compound  symmetry  case  theory  remark  ionisation energy [eV]  measured
BP  P-6m2  freestanding sheet, 1 layer  LAK  -  5.32  -
HfO2  Pbca  (001) surface, 10.2 Å film  PBEsol  -  7.27  -
perovskite NaSbO3  -  (100) facet, 11.0 Å film  r2SCAN  -  6.48  -
Ge-IV  -  (110) facet, 4.9 Å film, hydrogen-capped  PBEsol  -  4.83  -
PbSe (lead selenide)  -  freestanding sheet  r2SCAN  -  4.62  -
ordered AlAs0.5Sb0.5  R3m  (11-20) facet, 8.5 Å film  SCAN  -  5.29  -
Bi2Sb2Te5Se  Cm  (010) surface, 4.3 Å film  PBE  -  5.00  -
ordered PbS0.25Se0.75  P4/mmm  (110) facet, 12.1 Å film  PBE  doubtful: the k-points may have missed a band edge, or a crossing of bands  4.41  -
ordered Si0.5Ge0.5  C2/c  (001) facet, 7.2 Å film, hydrogen-capped  r2SCAN  -  4.68  -
ordered KCl0.5Br0.5  R-3m  (11-20) facet, 4.4 Å film  PBE  -  5.78  -
ordered CdSe0.5Te0.5  P3m1  (11-20) facet, 6.8 Å film  revPBE  -  5.54  -
cooperite (PtS)  -  (101) facet, 9.2 Å film  PBE  -  5.45  -
NaBiTe2 (sodium bismuth telluride)  R3m  (11-20) facet, 7.9 Å film  PBE0@PBE  -  5.71  -
SnPbSSe  P3m1  (11-20) facet, 6.1 Å film  PBEsol  doubtful: the cells may differ in a second way, such as a distortion that only some of them made, so their differences needn't come from the stated change  4.87  -
Pt3SeS5  R3  freestanding sheet, 2 layers  r2SCAN+rVV10  doubtful  5.85  -
thortveitite-type In2Ge2O7  C2/m  (110) surface, 15.9 Å film  PBEsol  -  7.21  -
Ge3Bi3Sb2AsSe12  -  freestanding sheet  HSE06  doubtful  4.99  -
GeBiSbTe4  R3m  sheet, 1 layer  HSE06@PBE  doubtful  4.75  -
ordered PbS0.8Se0.2  Immm  (010) facet, 11.9 Å film  PBEsol  -  4.43  -
CdO  P42/mnm  (001) surface, 5.4 Å film  r2SCAN+rVV10  -  5.61  -
Bi2Te3 (bismuth telluride)  R-3m  freestanding sheet, 2 layers  PBE+D3(BJ)  -  4.98  Bi2Te3 (R-3m): ionisation energy 5.3 eV (photoemission threshold)
TaVMoO8  -  sheet  r2SCAN+D3(BJ)  doubtful  9.24  -
low cristobalite (SiO2)  -  (001) facet, 5.3 Å film  HSE06  -  9.15  SiO2 (amorphous): ionisation energy 9.4 eV
Al2O3 (aluminum oxide)  -  (0001) surface slab, about 9 Å thick  RPBE  -  6.51  -
Te8Se  C2  (100) surface, 11.1 Å film  PBE  -  4.75  -
Ge2Si  Imma  (100) facet, 4.0 Å film, hydrogen-capped  PBEsol  -  4.94  -
ordered Sc0.6In0.4N  Immm  (010) facet, 9.1 Å film  PBE  -  4.10  -
Sc2AlN3 (scandium aluminum nitride)  P-3m1  (10-10) facet, 5.4 Å film  PBE  -  4.95  -
TiSiC2  P3m1  (11-20) facet, 9.7 Å film  PBEsol  -  4.31  -
ordered InTe0.5S0.5  -  freestanding sheet  PBEsol  doubtful  5.74  -
Ta2O5 (tantalum oxide)  Cmmm  (010) facet, 6.6 Å film  HSE06@PBE  -  6.85  -
GaSb-I  -  (110) facet, 4.3 Å film  PBE  -  4.72  ionisation energy 4.91 eV ((110) face)